Calculated properties

At the r2SCAN level, the (113) facet of tetragonal CsCa3O [#129] shows a work function of 2.18 eV. At the r2SCAN level, the (411) facet of tetragonal NbNi8 [#139] shows a work function of 4.64 eV. According to r2SCAN+rVV10, LiTi3Cu2 [P4/nmm] has a density of 5.07 g/cm³, an energy above competing phases of 42 meV/atom, a cohesive energy of 4.17 eV/atom and a states at Fermi level of 0.44 per eV per atom. In the lab, Bi2O3 (P-421c) shows a bulk modulus of 38 GPa (powder, synchrotron X-ray diffraction in a diamond anvil cell). According to r2SCAN, beta-bismuth(III) oxide has a bulk modulus of 35 GPa.